Simulation summary

Within MACE-MPA-0 (machine-learned potential), hexagonal Co2La2I [#187] is found to have a Voigt–Reuss–Hill shear modulus of 17.02 GPa, an E_Hill of 45.56 GPa, an elastic stiffness c11 of 73.40 GPa, an elastic stiffness c12 of 48.54 GPa, an elastic stiffness c13 of 23.37 GPa and an elastic stiffness c33 of 86.83 GPa.

orthorhombic Al2GaAs3 [#21] was studied in PET-OMAD-S (machine-learned potential), where its Voigt–Reuss–Hill shear modulus equals 36.74 GPa, its E_Hill equals 92.95 GPa, its Hill-averaged Poisson ratio equals 0.265, its empirically estimated Vickers hardness equals 5.547 GPa, its longitudinal wave speed cL in a polycrystal equals 5.220 km/s and its transverse sound velocity vt of the polycrystalline aggregate equals 2.951 km/s.

monoclinic CaOF [#12] was studied in PBEsol, where its Voigt–Reuss–Hill shear modulus equals 43.44 GPa, its E_Hill equals 112.7 GPa, its Hill-averaged Poisson ratio equals 0.297, its longitudinal wave speed cL in a polycrystal equals 6.846 km/s and its transverse sound velocity vt of the polycrystalline aggregate equals 3.678 km/s.

monoclinic Be4Li2NaKP4 [#12] was studied in PET-OMAD-S+D3(BJ) (machine-learned potential), where its Voigt–Reuss–Hill shear modulus equals 45.19 GPa, its E_Hill equals 107.5 GPa, its highest zone-center phonon frequency of the computed cell equals 696.9 1/cm, its energy of mixing ΔE_mix (reference states: NaLiBe2P2 and KLiBe2P2, both in space group P-3m1) equals 11.29 meV atom⁻¹, its Hill-averaged Poisson ratio equals 0.189 and its longitudinal wave speed cL in a polycrystal equals 7.386 km/s.

Within PET-OMat-S (machine-learned potential), monoclinic AcLa2Na3Te6 [#12] is found to have a Voigt–Reuss–Hill shear modulus of 14.00 GPa, an E_Hill of 35.33 GPa, a highest zone-center phonon frequency of the computed cell of 144.7 1/cm, an energy of mixing ΔE_mix (reference states: NaAcTe2 and NaLaTe2, both in space group R-3m) of 1.635 meV atom⁻¹, a Hill-averaged Poisson ratio of 0.262 and a longitudinal wave speed cL in a polycrystal of 2.900 km/s.

Experimentally, LuPO4 (I41/amd) has a shear modulus of 73.3 GPa (Hill average of elastic constants measured by Brillouin scattering), a Young's modulus of 192.1 GPa (Hill average of elastic constants measured by Brillouin scattering), a C11 of 320 GPa (Brillouin scattering), a C12 of 36 GPa (Brillouin scattering), a C13 of 115 GPa (Brillouin scattering) and a C33 of 382 GPa (Brillouin scattering). Within r2SCAN, zircon-type LuPO4 is found to have a Voigt–Reuss–Hill shear modulus of 78.88 GPa, an E_Hill of 203.9 GPa, an elastic stiffness c11 of 310.3 GPa, an elastic stiffness c12 of 32.63 GPa, an elastic stiffness c13 of 106.5 GPa and an elastic stiffness c33 of 401.6 GPa.

tetragonal Pt2Ta [#139] was studied in PET-OMAD-S (machine-learned potential), where its Voigt–Reuss–Hill shear modulus equals 64.34 GPa, its E_Hill equals 178.0 GPa, its elastic stiffness c11 equals 300.0 GPa, its elastic stiffness c12 equals 286.8 GPa, its elastic stiffness c13 equals 165.3 GPa and its elastic stiffness c33 equals 461.4 GPa.

orthorhombic Ni3CoFe6 [#38] was studied in PET-OMat-S (machine-learned potential), where its Voigt–Reuss–Hill shear modulus equals 42.01 GPa, its E_Hill equals 115.8 GPa, its highest zone-center phonon frequency of the computed cell equals 301.9 1/cm, its Hill-averaged Poisson ratio equals 0.378, its longitudinal wave speed cL in a polycrystal equals 5.058 km/s and its transverse sound velocity vt of the polycrystalline aggregate equals 2.242 km/s.

trigonal TlSrO6I [#149] was studied in SevenNet-0+D3(BJ) (machine-learned potential), where its Voigt–Reuss–Hill shear modulus equals 32.50 GPa, its E_Hill equals 85.86 GPa, its elastic stiffness c11 equals 164.1 GPa, its elastic stiffness c12 equals 98.19 GPa, its elastic stiffness c13 equals 48.04 GPa and its elastic stiffness c33 equals 80.40 GPa.

Within WC, SnSi5 [I-4m2] is found to have a Voigt–Reuss–Hill shear modulus of 51.17 GPa, an E_Hill of 126.7 GPa, an elastic stiffness c11 of 158.2 GPa, an elastic stiffness c12 of 29.75 GPa and an elastic stiffness c13 of 54.67 GPa.

Within PET-OMAD-S (machine-learned potential), Rb2BaMgSb2 [P-4m2] is found to have a Voigt–Reuss–Hill shear modulus of 7.31 GPa, an E_Hill of 19.24 GPa, an elastic stiffness c11 of 26.26 GPa, an elastic stiffness c12 of 14.66 GPa, an elastic stiffness c13 of 12.00 GPa and an elastic stiffness c33 of 27.61 GPa.

trigonal Mo2NbSiC4 [#156] was studied in SevenNet-l3i5 (machine-learned potential) (remark: doubtful: it relaxed to a cell whose proportions differ from the given one's by over 8%), where its Voigt–Reuss–Hill shear modulus equals 45.91 GPa, its E_Hill equals 129.6 GPa, its elastic stiffness c11 equals 343.4 GPa, its elastic stiffness c12 equals 303.4 GPa, its elastic stiffness c13 equals 130.8 GPa and its elastic stiffness c33 equals 384.5 GPa.